hexagonal Al2Ni4ZrSc in P-6m2, hexagonal by PBEsol → V/N 14.2 Å³/atom
cubic AlWTa2 in Fm-3m, cubic by LDA (VWN) → computed electronic band gap 0.00 eV
hexagonal AlPd2Y in P6_3/mmc, hexagonal, pressurized to 6 GPa by r2SCAN → relative volume variation -4.691 %
orthorhombic GaYTe2 in Amm2, orthorhombic by MS-PBEl → conduction-band effective mass 0.09 mₑ
orthorhombic Li2RbCsBr2Cl2 in Amm2, orthorhombic by MS1 → V/N 31.5 Å³/atom
tetragonal Na2SbO3F in I4mm, tetragonal by SevenNet-0 (machine-learned potential) → heat of formation -1.82 eV atom⁻¹
MgAg4Sn in F-43m by HISS+SOC → density of states N(E) averaged over approximately EF ± 0.2 eV 0.147 states/eV per atom
rhombohedral BiY2KO6 in R3, rhombohedral, pressurized to 8 GPa by HSE06 → computed electronic band gap 3.36 eV
monoclinic Bi4CaSrO8 in Cm, monoclinic, +2.4% (100) biaxial strain, out-of-plane dimension fixed by HSE06+D3(BJ) → computed electronic band gap 3.76 eV
Ti8Fe2ZnCd in I4/mmm, +0.75% uniaxial strain along [001] by optB88-vdW → density of states N(E) averaged over approximately EF ± 0.4 eV 0.813 states/eV per atom
NiAs-type MgS in P6_3/mmc, hexagonal by PET-OMAD-S (machine-learned potential) → V/N 17.5 Å³/atom; vs measured: MgS (Fm-3m): volume = 17.61 Å³/atom (diffraction)
tetragonal Mg2NaKP2 in P4mm, tetragonal by LDA+SOC → V/N 22.1 Å³/atom
tetragonal InAlO2 in I4mm, tetragonal, +1% axial strain in the [110] direction by PBEsol → computed electronic band gap 2.20 eV
tetragonal Ag2Ba2SeTeBr2 in P4mm, tetragonal by MN12-L → orientationally averaged effective hole mass (harmonic average) 0.888 mₑ
Al2SiTe in I-42d by PBEsol → V/N 26.2 Å³/atom
rhombohedral Al2PSb in R3m, rhombohedral by MS0 → V/N 24.9 Å³/atom